tetragonal Rb2ClF (P4/mmm, tetragonal) by PBEsol -> shear modulus (VRH average) 10.16 GPa, E_Hill 25.98 GPa, max. Γ phonon freq. (computed cell) 173.8 cm⁻¹, νH 0.279, longitudinal wave velocity of the polycrystalline aggregate 3.246 km/s, S-wave velocity of the polycrystalline material 1.798 km/s
pyrite-type PtP2 (Pa-3) by PET-OMAD-S (machine-learned potential) (remark: without LO-TO splitting) -> ω_max(Γ) 489 cm⁻¹
tetragonal ordered Nb0.5Ta0.5Al (I4/mmm, tetragonal) by PBEsol -> lowest Γ-point phonon frequency excluding acoustic modes (imaginary reported as negative) 134.7 cm⁻¹
rock-salt silver bromide (Fm-3m, cubic), 8 GPa by PET-OMAD-S (machine-learned potential) (remark: without LO-TO splitting) -> ω_max(Γ) 130 cm⁻¹; vs measured: AgBr (Fm-3m) at ambient pressure: highest zone-centre phonon = 79 cm⁻¹ (290 K, far-infrared reflection)
diamond (carbon), +2% equibiaxial strain in (001) by GW (G0W0@PBEsol) -> calculated direct gap Eg,dir 6.782 eV; vs measured: unstrained C (diamond, Fd-3m): smallest direct gap = 7.3 eV (Γ25'v to Γ15c)
Al2NP (R3m) by PET-OMAD-S (machine-learned potential) -> elastic tensor component C44 52.73 GPa, νH 0.284, empirical-model Hv 8.729 GPa, longitudinal wave velocity of the polycrystalline aggregate 8.355 km/s, S-wave velocity of the polycrystalline material 4.587 km/s, Debye temperature derived from elastic moduli 618.0 K
tetragonal ordered ScAs0.5P0.5 (P4/mmm, tetragonal) by PBEsol -> bulk modulus 98 GPa
tetragonal ordered W0.5Mo0.5 (P4/nmm, tetragonal) by PBEsol -> elastic tensor component C33 521.5 GPa, elastic tensor component C44 127.3 GPa, νH 0.300, longitudinal wave velocity of the polycrystalline aggregate 5.729 km/s, S-wave velocity of the polycrystalline material 3.063 km/s, Debye temperature derived from elastic moduli 408.3 K
orthorhombic Ba3Al2Si2 (Immm, orthorhombic) by r2SCAN -> ΔEf -0.46 eV/atom
trigonal CdAs2O6 (cadmium metaarsenate) (P-31m, trigonal), +2.25% uniaxial deformation along [0001] by LDA -> elastic strain energy 2.585 meV per atom, uniaxial stress (+ tensile, − compressive) 3.367 GPa
rock-salt titanium nitride (Fm-3m, cubic) by LDA -> atomic volume 9.1 Å³/atom; vs measured: volume = 9.49 Å³/atom (diffraction)
Bi (P63/mmc) by PBEsol -> atomic volume 30.0 Å³/atom; vs measured: Bi (R-3m): volume = 35.39 Å³/atom (diffraction)
hexagonal lanthanum oxide (P-3m1, trigonal), -3.6% uniaxial deformation along [0001] by LAK -> atomic volume 16.7 Å³/atom; vs measured: unstrained La2O3 (Ia-3): volume = 18.62 Å³/atom (diffraction)
hexagonal rhenium diboride by PET-OMAD-S (machine-learned potential) -> atomic volume 9.0 Å³/atom; vs measured: volume = 9.08 Å³/atom (diffraction)
ZrNbMo2 (Fm-3m) by r2SCAN (remark: doubtful) -> density of states N(E) averaged over approximately EF ± 0.2 eV 1.080 states/eV per atom
orthorhombic silicon disulfide, -1.2% equibiaxial strain in (100) by PBEsol on HSE06 bands with spin–orbit coupling -> directionally averaged electron mobility at 300 K 77.20 cm² V⁻¹ s⁻¹, mean electron mobility in the plane of strain at 300 K 69.64 cm² V⁻¹ s⁻¹, μe,⊥(300 K) along the strain-plane normal 92.31 cm² V⁻¹ s⁻¹, hole mobility at 300 K averaged over x, y and z 28.71 cm² V⁻¹ s⁻¹, average hole drift mobility in the plane of strain at 300 K 24.27 cm² V⁻¹ s⁻¹, μh,⊥ (⊥ to strained plane, T = 300 K) 37.59 cm² V⁻¹ s⁻¹
rock-salt cadmium sulfide by PBE (remark: doubtful: it includes the strain energy of another functional's geometry) -> E − EWZ 135.0 meV per atom
PtAu (R-3m) by EAM (force field) -> lowest Γ-point phonon frequency excluding acoustic modes (imaginary reported as negative) 57.87 cm⁻¹
rhombohedral GeC (germanium carbide) (R-3m, rhombohedral), +2.4% uniaxial deformation along [0001] by GLLB-SC -> calculated band gap 0.62 eV
cubic LaAg (Pm-3m, cubic) by rSCAN -> density of states N(E) averaged over approximately EF ± 0.2 eV 0.880 states/eV per atom, average band velocity magnitude at EF 5.202 10⁵ m/s
monoclinic Cu3La2AlO6 (C2/m, monoclinic) by PBEsol -> ΔEf -2.18 eV/atom
tetragonal K2PdBr4 (potassium tetrabromopalladate(II)) (P4/mmm, tetragonal), +2% uniaxial deformation along [001] by SCAN -> elastic strain energy 0.640 meV per atom, uniaxial stress (+ tensile, − compressive) 0.356 GPa
scheelite-type BaMoO4 (I41/a), at 12 GPa by r2SCAN -> CBM effective mass 1.96 m_e
hexagonal AgScO2 (P63/mmc, hexagonal) by PET-OMAD-S (machine-learned potential) -> orientation-averaged phonon thermal conductivity at 300 K 16.53 W m-1 K-1, phonon thermal conductivity κph in the plane normal to c at 300 K 14.76 W m-1 K-1, κL,c(300 K) 20.07 W m-1 K-1, isotopically pure lattice thermal conductivity κ_pure at 300 K, averaged over x, y and z 16.58 W m-1 K-1
PtCu2Al (P-3m1) by r2SCAN -> direction-averaged ρλ 9.059 10⁻¹⁶ Ω m², ρλ figure of merit for basal-plane transport 7.180 10⁻¹⁶ Ω m², c-axis resistivity–mean free path product 19.01 10⁻¹⁶ Ω m², νH 0.323, longitudinal wave velocity of the polycrystalline aggregate 4.915 km/s, S-wave velocity of the polycrystalline material 2.513 km/s
rock-salt potassium chloride (Fm-3m, cubic) by PBE -> atomic volume 32.6 Å³/atom; vs measured: volume = 31.15 Å³/atom (diffraction)
tetragonal AlBN2 (P-4m2, tetragonal) by PBEsol -> lowest Γ-point phonon frequency excluding acoustic modes (imaginary reported as negative) 423.5 cm⁻¹, orientation-averaged phonon thermal conductivity at 300 K 114.7 W m-1 K-1, phonon thermal conductivity κph in the plane normal to c at 300 K 122.9 W m-1 K-1, κL,c(300 K) 98.40 W m-1 K-1, isotopically pure lattice thermal conductivity κ_pure at 300 K, averaged over x, y and z 117.5 W m-1 K-1
cubic VZn3 (Pm-3m, cubic), 2 GPa by PBEsol (remark: without LO-TO splitting) -> ω_max(Γ) 285 cm⁻¹
cubic ordered YAs0.75P0.25 (Pm-3m, cubic) by PBEsol -> ΔEf -1.60 eV/atom
B1 sodium fluoride, +1% equibiaxial strain in (001) by PET-MAD-S 1.6+D3(BJ) (machine-learned potential) -> elastic strain energy 1.039 meV per atom, mean biaxial stress (tension positive) 1.348 GPa
tetragonal TiSiO4 (titanium orthosilicate) (I-4m2, tetragonal) by PET-OMat-S (machine-learned potential) -> lowest Γ-point phonon frequency excluding acoustic modes (imaginary reported as negative) 238.0 cm⁻¹, orientation-averaged phonon thermal conductivity at 300 K 18.25 W m-1 K-1, phonon thermal conductivity κph in the plane normal to c at 300 K 17.97 W m-1 K-1, κL,c(300 K) 18.81 W m-1 K-1, isotopically pure lattice thermal conductivity κ_pure at 300 K, averaged over x, y and z 18.35 W m-1 K-1
rhombohedral ordered In0.5Ga0.5N (R-3m, rhombohedral), +2% uniaxial deformation along [0001] by GFN1-xTB (tight binding) -> atomic volume 12.7 Å³/atom